Computed values

Crystal & Space group & System & Theory & Remark & Result & expt. \\
\hline
polarite (BiPd) & - & uniaxially strained by +1.5% along [100], zero transverse strain & WC & - & electronic density of states near the Fermi level (within about 0.4 eV) 0.479 states/eV per atom & - \\
Si$_{5}$Ge$_{7}$ & P3, trigonal & - & DFT-LDA & without LO-TO splitting & maximum zone-center phonon frequency (no LO-TO splitting) 474 cm^-1 & - \\
Ba$_{2}$H$_{3}$NO$_{6}$ & P$\bar{6}$2m, hexagonal & +2% strain applied along the [0001] axis & PBE+D4 & doubtful & harmonic average of the effective mass of holes over crystal directions 1.680 m_0 & - \\
Co$_{3}$Te$_{4}$ & Fd$\bar{3}$m, cubic & +2% (001) biaxial strain & DFT (PBE) & doubtful & strain-induced change in total energy 5.942 meV per atom & - \\
NaSrVO$_{4}$ & Pnma, orthorhombic & - & PBE+U & - & magnetic moment 0.0 μ_B/atom & - \\
InGa$_{2}$As$_{3}$ & I$\bar{4}$m2, tetragonal & +1.2% (001) biaxial strain & PET-OMAD-S (machine-learned potential) & - & lowest Γ-point phonon frequency excluding acoustic modes (imaginary reported as negative) 53.90 cm^-1 & - \\
1T-PtSe$_{2}$ & P$\bar{3}$m1, trigonal & -3% (0001) biaxial strain & PBE+D3(BJ) & - & volume 19 Å^3/atom & unstrained PtSe2 (P-3m1): volume = 20.18 Å³/atom (diffraction) \\
MnCoC$_{2}$O$_{6}$ & R$\bar{3}$, rhombohedral & - & r²SCAN+rVV10 & - & magnetic moment 0.2 μ_B/atom & - \\
Ba$_{2}$MnTaO$_{6}$ & P4/mmm, tetragonal & - & PET-OMat-S (machine-learned potential) & - & lowest Γ-point phonon frequency excluding acoustic modes (imaginary reported as negative) 69.32 cm^-1 & - \\
ordered Ba$_{0.5}$Sr$_{0.5}$TiO$_{3}$ & Pm, monoclinic & -1.6% (100) biaxial strain & DFT (PBEsol) & - & volume 12 Å^3/atom & - \\
ordered Ge$_{0.2}$Si$_{0.8}$C & I$\bar{4}$, tetragonal & - & DFT (PBEsol) & - & static relative permittivity 11 & - \\
Cu$_{3}$AgBr$_{4}$ & P$\bar{4}$3m, cubic & -2% (001) biaxial strain & GFN1-xTB (tight binding) & - & volume 26 Å^3/atom & - \\
ordered Hg$_{0.875}$Zn$_{0.125}$Se$_{0.375}$Te$_{0.625}$ & R3m, rhombohedral & - & DFT (PBEsol) & - & formation enthalpy -0.2 eV per atom & - \\
orthorhombic Ni$_{3}$Sn$_{2}$ & - & +2% (001) biaxial strain & DFT (PBEsol) & - & volume 15 Å^3/atom & - \\
Ba$_{2}$TiSnO$_{6}$ & Fm$\bar{3}$m, cubic & - & r2SCAN meta-GGA & doubtful: it includes the strain energy of another functional's geometry & formation enthalpy -2.9 eV per atom & - \\
ordered Ge$_{1.5}$Si$_{1.5}$N$_{4}$ & Pm, monoclinic & - & HSE06@PBE & - & calculated min. direct gap 4.656 eV & - \\
C & Fd-3m & - & DFT (PBEsol) & - & compression modulus 454 GPa & bulk modulus = 442 GPa (cubic, 298 K) \\
TlInAsBr & Fmmm, orthorhombic & -1% (100) biaxial strain & DFT (PBEsol) & - & distance from As to its farthest first-shell neighbor 2.651 Å; perpendicular strain ε$_{⊥}$ along the (100) normal 0.676 % & - \\
ordered K$_{0.5}$Li$_{0.5}$BiO$_{3}$ & R32, rhombohedral & uniaxially strained by -3% along [1$\bar{1}$00], zero transverse strain & HSE06@PBE & - & calculated bandgap 0.9 eV & - \\
ScGe2SbS5 & - & sheet, +1% biaxial strain in its plane & DFT (PBEsol) & doubtful & CBM depth below vacuum 5.7 eV & - \\
Sn$_{3}$V$_{2}$O$_{8}$ & - & 2D sheet & HSEsol & - & CBM depth below vacuum 3.2 eV & - \\
BaSnZr$_{2}$O$_{6}$ & P4/mmm, tetragonal & under an applied pressure of 4 GPa & HSE06@PBE & - & calculated bandgap 4.3 eV & - \\
Pb3CdSe4 & C2/m & +3% biaxial strain in the (100) plane & r2SCAN meta-GGA & - & distance from Se to its farthest first-shell neighbor 3.287 Å; perpendicular strain ε$_{⊥}$ along the (100) normal -3.193 % & - \\
ordered Ta$_{0.5}$Nb$_{0.5}$N & Cm, monoclinic & -3% (010) biaxial strain & PET-OMat-S (machine-learned potential) & - & volume 13 Å^3/atom & - \\